indium gallium aluminum arsenide InGaAlAs3 (Pmn21)
functional: LDA
crystal density: 5.060 g/cm^3
average nearest-neighbor distance ⟨dNN⟩: 2.459 Å

titanium niobium nitride Ti3NbN4 (Cmmm)
functional: GGA-PBEsol
crystal density: 6.317 g/cm^3
average nearest-neighbor distance ⟨dNN⟩: 2.106 Å
unit cell dimension a: 6.036 Å
b lattice parameter: 8.495 Å
c lattice constant: 2.999 Å
average distance from the Ti site to its 6 nearest neighbors: 2.114 Å

hafnium titanium molybdenum silicide HfTi2MoSi8 (Pm)
functional: r²SCAN
crystal density: 5.620 g/cm^3
average nearest-neighbor distance ⟨dNN⟩: 2.503 Å
unit cell dimension a: 7.069 Å
b lattice parameter: 3.574 Å
c lattice constant: 7.180 Å
β angle of the conventional unit cell: 104.3 deg

ordered Mg0.75Zn0.25O (Cmmm)
functional: GGA-PBE
crystal density: 4.304 g/cm^3
average nearest-neighbor distance ⟨dNN⟩: 2.124 Å
unit cell dimension a: 6.039 Å
b lattice parameter: 8.545 Å
c lattice constant: 3.025 Å
shortest Zn nearest-neighbor distance: 2.161 Å

Ga6PAs5 (P3m1)
functional: GGA-PBEsol
crystal density: 5.130 g/cm^3
average nearest-neighbor distance ⟨dNN⟩: 2.424 Å
unit cell dimension a: 3.978 Å
c lattice constant: 19.46 Å
average distance from the Ga site to its 4 nearest neighbors: 2.435 Å

ZrSi2O6 (C222)
functional: r²SCAN
crystal density: 2.635 g/cm^3
average nearest-neighbor distance ⟨dNN⟩: 1.652 Å
unit cell dimension a: 5.164 Å
b lattice parameter: 9.908 Å
c lattice constant: 5.995 Å
average distance from the Zr site to its 4 nearest neighbors: 1.952 Å

TaMoSeTe3 (P-3m1)
functional: rev-vdW-DF2
crystal density: 8.244 g/cm^3
average nearest-neighbor distance ⟨dNN⟩: 2.709 Å
unit cell dimension a: 3.543 Å
c lattice constant: 27.37 Å
average distance from the Ta site to its 6 nearest neighbors: 2.783 Å

ordered Mg0.5Zn0.5Se (Pmn21)
functional: GGA-PBEsol
crystal density: 4.239 g/cm^3
average nearest-neighbor distance ⟨dNN⟩: 2.474 Å
unit cell dimension a: 4.082 Å
b lattice parameter: 7.146 Å
c lattice constant: 6.651 Å
average distance from the Se site to its 4 nearest neighbors: 2.509 Å

ordered GeTe0.5S0.5 (P4/mmm)
functional: r²SCAN
crystal density: 5.413 g/cm^3
average nearest-neighbor distance ⟨dNN⟩: 2.859 Å
unit cell dimension a: 4.045 Å
c lattice constant: 5.718 Å
average distance from the Ge site to its 6 nearest neighbors: 2.860 Å

ordered W0.75Mo0.25 (C2/m), Immm order
functional: GGA-PBEsol
crystal density: 17.23 g/cm^3
average nearest-neighbor distance ⟨dNN⟩: 2.725 Å

zirconium tungsten selenide ZrWSe5 (I4mm), at 6 GPa
functional: GGA-PBE
crystal density: 6.220 g/cm^3
average nearest-neighbor distance ⟨dNN⟩: 2.452 Å
d_min(Zr–first shell): 2.647 Å
longest Zr bond length in the first coordination shell: 2.689 Å
volumetric strain: -37.95 %

rocksalt strontium oxide (Fm-3m)
functional: GGA-PBE
crystal density: 4.880 g/cm^3
average nearest-neighbor distance ⟨dNN⟩: 2.603 Å
unit cell dimension a: 5.205 Å
average distance from the Sr site to its 6 nearest neighbors: 2.603 Å
expt.: density = 5.1 g/cm³ (rock-salt), a = 5.16 Å (powder, X-ray diffraction)

ordered In0.25Sc0.25Al0.5N (P3m1)
functional: GGA-PBE
crystal density: 4.333 g/cm^3
average nearest-neighbor distance ⟨dNN⟩: 1.973 Å
unit cell dimension a: 3.333 Å
c lattice constant: 10.75 Å
average distance from the Sc site to its 4 nearest neighbors: 2.073 Å

ordered Ba0.5Ca0.5SnO3 (P4/mmm)
functional: GGA-PBE
crystal density: 6.036 g/cm^3
average nearest-neighbor distance ⟨dNN⟩: 2.219 Å
unit cell dimension a: 4.128 Å
c lattice constant: 8.247 Å
average distance from the Ca site to its 12 nearest neighbors: 2.872 Å

strontium aluminum hafnium oxide SrAl2HfO6 (R32)
functional: GGA-PBEsol
crystal density: 6.850 g/cm^3
average nearest-neighbor distance ⟨dNN⟩: 1.950 Å
unit cell dimension a: 5.242 Å
c lattice constant: 12.71 Å
average distance from the Hf site to its 3 nearest neighbors: 2.039 Å

manganese hydride Mn4H5 (P-42m)
functional: GGA-PBE
crystal density: 5.457 g/cm^3
average nearest-neighbor distance ⟨dNN⟩: 1.773 Å
unit cell dimension a: 4.008 Å
c lattice constant: 4.258 Å
average distance from the Mn site to its 5 nearest neighbors: 1.780 Å

GaSbTe3 (R3m)
functional: PBE+D3(BJ)
crystal density: 6.672 g/cm^3
average nearest-neighbor distance ⟨dNN⟩: 2.901 Å
unit cell dimension a: 4.125 Å
average distance from the Ga site to its 6 nearest neighbors: 2.884 Å

potassium scandium tantalum oxide K2ScTa2O8 (P4/mmm)
functional: GGA-PBE
crystal density: 4.832 g/cm^3
average nearest-neighbor distance ⟨dNN⟩: 2.252 Å
unit cell dimension a: 3.816 Å
c lattice constant: 14.47 Å
average distance from the K site to its 8 nearest neighbors: 3.146 Å

Hf2N2O (Cmc21)
functional: GGA-PBE
crystal density: 6.554 g/cm^3
average nearest-neighbor distance ⟨dNN⟩: 1.986 Å
unit cell dimension a: 10.92 Å
b lattice parameter: 6.383 Å
c lattice constant: 5.829 Å
average distance from the Hf site to its 4 nearest neighbors: 2.025 Å

silver tantalate (R-3c)
functional: GGA-PBEsol
crystal density: 9.347 g/cm^3
average nearest-neighbor distance ⟨dNN⟩: 2.066 Å
unit cell dimension a: 5.480 Å
c lattice constant: 13.80 Å
average distance from the Ag site to its 6 nearest neighbors: 2.592 Å
expt.: AgTaO3 (perovskite type): density = 9.244 g/cm³ (X-ray cell volume)

hcp hafnium
functional: LDA
crystal density: 14.18 g/cm^3
unit cell dimension a: 3.121 Å
c lattice constant: 4.954 Å
expt.: density = 13.29 g/cm³ (hcp, 298 K), a = 3.19, c = 5.05 Å (hcp)

wurtzite indium arsenide (P63mc)
functional: GGA-PBE
crystal density: 5.317 g/cm^3
average nearest-neighbor distance ⟨dNN⟩: 2.677 Å
unit cell dimension a: 4.367 Å
c lattice constant: 7.175 Å
average distance from the As site to its 4 nearest neighbors: 2.680 Å
expt.: a = 4.274 Å (wurtzite); InAs (F-43m): density = 5.68 g/cm³ (300 K)

HgZrNSb (P3m1)
functional: GGA-PBE
crystal density: 6.590 g/cm^3
average nearest-neighbor distance ⟨dNN⟩: 2.302 Å
unit cell dimension a: 4.610 Å

Ge2C3 (R3m)
functional: rev-vdW-DF2
crystal density: 5.298 g/cm^3
average nearest-neighbor distance ⟨dNN⟩: 1.807 Å
unit cell dimension a: 2.907 Å
c lattice constant: 46.57 Å
mean distance between the Ge site and its first-shell neighbors: 1.917 Å

nickel cobalt boride NiCoB2 (P21/m)
functional: GGA-PBEsol
crystal density: 7.500 g/cm^3
average nearest-neighbor distance ⟨dNN⟩: 1.934 Å
unit cell dimension a: 3.881 Å
b lattice parameter: 2.982 Å
c lattice constant: 5.611 Å
β angle of the conventional unit cell: 108.3 deg

CsBiF6 (R-3)
functional: GGA-PBE
crystal density: 4.457 g/cm^3
average nearest-neighbor distance ⟨dNN⟩: 2.183 Å
c lattice constant: 8.528 Å
average distance from the Bi site to its 6 nearest neighbors: 2.037 Å
expt.: a = 7.93, c = 8.27 Å (powder)

AlB2P3 (P3m1)
functional: PBE+D3(BJ)
crystal density: 2.567 g/cm^3
average nearest-neighbor distance ⟨dNN⟩: 2.012 Å
unit cell dimension a: 3.206 Å
c lattice constant: 20.57 Å
average distance from the P site to its 3 nearest neighbors: 2.025 Å

ordered In0.75Ga0.25N (Cm)
functional: GGA-PBE
crystal density: 6.536 g/cm^3
average nearest-neighbor distance ⟨dNN⟩: 2.074 Å
unit cell dimension a: 12.82 Å
b lattice parameter: 3.485 Å
c lattice constant: 6.052 Å
β angle of the conventional unit cell: 117.9 deg

potassium manganese iodide KMnI3 (P63/mmc)
functional: GGA-PBE
crystal density: 3.971 g/cm^3
average nearest-neighbor distance ⟨dNN⟩: 3.132 Å
unit cell dimension a: 8.158 Å
c lattice constant: 6.888 Å
average distance from the K site to its 12 nearest neighbors: 4.134 Å

ordered Mg0.8Cd0.2S (R3m)
functional: GGA-PBE
crystal density: 2.598 g/cm^3
average nearest-neighbor distance ⟨dNN⟩: 2.472 Å
unit cell dimension a: 4.060 Å
c lattice constant: 49.69 Å
average distance from the S site to its 4 nearest neighbors: 2.486 Å

lead metaantimonate (R3)
functional: GGA-PBEsol
crystal density: 6.848 g/cm^3
average nearest-neighbor distance ⟨dNN⟩: 2.056 Å
unit cell dimension a: 5.622 Å
c lattice constant: 14.53 Å
average distance from the Pb site to its 6 nearest neighbors: 2.574 Å

tausonite (strontium titanate), +2.4% biaxial strain in the (110) plane
functional: GGA-PBEsol
crystal density: 4.987 g/cm^3
average nearest-neighbor distance ⟨dNN⟩: 2.116 Å
d_min(O–first shell): 1.957 Å
longest O bond length in the first coordination shell: 1.995 Å
lattice strain Δd/d0 of the (110) planes: -1.458 %
expt.: unstrained SrTiO3 (Pm-3m): density = 5.12 g/cm³ (293 K)